Simulation summary

formula; symmetry; functional; polycrystalline shear wave velocity [km s⁻¹]; elastic Debye temperature θ_D [K]; measured
Cd2BiAsS6; P-31c; PET-MAD-S 1.6 (machine-learned potential); 1.863; 212.6; -
Al (aluminium); -; PBEsol; 3.576; 470.9; transverse speed of sound 3100 m/s, or 3.1 km/s (fcc, 293 K), Debye temperature 428 K (compiled low-temperature limit)
C1 Si9; I-4; GFN1-xTB (tight binding); 4.890; 604.8; -